ReNi5Al in P4/mmm, no. 123 by PBEsol → density ρ 9.780 g/cm3, average nearest-neighbour interatomic distance 2.463 Å, lattice parameter a 3.518 Å, lattice parameter c 6.951 Å, average distance from the Re site to its 12 nearest neighbors 2.491 Å
BaLaO6I in P312, no. 149 by PBEsol → average volume per atom 17.5 A^3/atom
Sr2GeO2S2 in C2/m, no. 12 by LDA (remark: doubtful) → hole conductivity effective mass (directional harmonic mean) 1.086 m_e
ordered CdSe0.5Te0.5 in Pmmn, no. 59 by BLYP → electronic DOS in a window of about ±0.2 eV centered on the Fermi energy 0.327 states/eV per atom
Cr6GaP in Pm-3, no. 200 by r2SCAN+rVV10 → average volume per atom 11.2 A^3/atom
ordered Cd0.25Mg0.5Zn0.25Te in Pmm2, no. 25 by PBEsol → low-frequency dielectric constant 9.6
Fe4P5O13 in P-1, no. 2 by r²SCAN (remark: not the ground state) → magnetic moment per atom 0.86 μB per atom
PdIn in Pm-3m, no. 221, biaxially strained by +1.5% in the (111) plane by PBEsol → electronic DOS in a window of about ±0.2 eV centered on the Fermi energy 0.357 states/eV per atom, avg. Fermi velocity v_F 9.815 10⁵ m/s, average in-plane stress (σ_xx + σ_yy)/2 (tensile > 0) 3.082 GPa
HoCsSe2 in R-3m, no. 166 by PBEsol → magnetic moment per atom 1.00 μB per atom
Sn2NiF6 in P-3, no. 147, spins antiparallel between neighbouring (0001) planes by r2SCAN+rVV10 → average volume per atom 13.8 A^3/atom
C4H4N8 in P2_1/c, no. 14, at 2 GPa by r2SCAN+D3(BJ) → lattice parameter a 7.291 Å, b lattice parameter 5.088 Å, lattice parameter c 8.960 Å, density ρ 1.859 g/cm3, average nearest-neighbour interatomic distance 1.185 Å, minimum first-shell distance around N 1.247 Å [experiment: C4H4N8 (P21/c): a = 7.488, b = 5.266 Å (single crystal, 93 K, single-crystal X-ray diffraction, on the paper's own axes)]
SnSiO4 in P312, P312 order with 88% unlike pairs by MACE-MPA-0+D3(BJ) (machine-learned potential) → heat of formation -2.20 eV atom⁻¹
Cs2InF5 in P4/mmm, no. 123 by SevenNet-l3i5 (machine-learned potential) → average volume per atom 24.7 A^3/atom
CClF3 in Cmc21, at 1 GPa by rVV10 → average volume per atom 14.3 A^3/atom
Rb4F3Br in Pmmm by SevenNet-l3i5 (machine-learned potential) → lowest zone-center optical phonon frequency (negative if imaginary) -40.32 1/cm
YGaN2 in P-3m1, no. 164 by SevenNet-l3i5 (machine-learned potential) → average volume per atom 12.3 A^3/atom
VCr7 in I4/mmm, no. 139 by HISS → electronic DOS in a window of about ±0.2 eV centered on the Fermi energy 0.407 states/eV per atom
ordered Hf0.25Ti0.75O2 in Cm, no. 8, +2% (001) biaxial strain, out-of-plane dimension fixed by PBEsol → strain energy 11.07 meV per atom, average in-plane stress (σ_xx + σ_yy)/2 (tensile > 0) 7.436 GPa
Pt3Ni3Cd2 in Pmmm, no. 47 by HSE06 → average volume per atom 15.1 A^3/atom
CsTiSe2 in C2/c, no. 15, -3% (100) biaxial strain, out-of-plane dimension fixed by r²SCAN (remark: doubtful) → m_e* 1.97 m_e
KMnF2Cl2 in P4/mmm, no. 123 by PBEsol+DMFT → maximum dynamically screened moment of a d shell in the paramagnetic state 4.069 μB, largest equal-time local magnetic moment of any d shell 4.149 μB
Co2AgCuAl6 in P3m1, no. 156, at 6 GPa by r²SCAN → average volume per atom 14.0 A^3/atom
BaLiZnAl in R3m by HSE06 → electronic DOS in a window of about ±0.2 eV centered on the Fermi energy 0.325 states/eV per atom, avg. Fermi velocity v_F 5.559 10⁵ m/s
Fe3Al2Ga in P-3m1, no. 164 by r²SCAN (remark: doubtful; without LO-TO splitting) → highest-frequency Γ mode without LO–TO splitting 338 1/cm
Ni4Zn5 in I4/mmm by PET-OMat-S (machine-learned potential) → heat of formation -0.17 eV atom⁻¹
ordered Pd2AgMg0.5Zn0.5 in P4/mmm, no. 123 by PBEsol → bulk modulus B 145 GPa
CoNiAuAgSn4 in Cm by PBEsol → heat of formation -0.16 eV atom⁻¹
KNi2S2 in I4/mmm, no. 139 by WC → calculated E_gap 0.00 eV [experiment: band gap 0 eV (a metal, no gap)]
aluminum monoselenide (AlSe) in Pnnm, no. 58 by evGW@r2SCAN → calculated minimum direct band gap 3.007 eV, 50th-percentile optical transition energy 6.270 eV
Al7PAs4Sb2 in R3m, no. 160 by r²SCAN → C13 35.01 GPa, C33 144.1 GPa, C44 35.73 GPa, VRH Poisson's ratio 0.255, H_V (empirical estimate) 6.192 GPa, longitudinal sound velocity v_l (polycrystalline) 5.784 km s⁻¹
MgBe3Ge4P8 in C2, -2.25% biaxial strain in the (001) plane by r²SCAN → average volume per atom 18.0 A^3/atom
Ta2Co3Al in P4/mmm by TPSS → electronic DOS in a window of about ±0.2 eV centered on the Fermi energy 0.876 states/eV per atom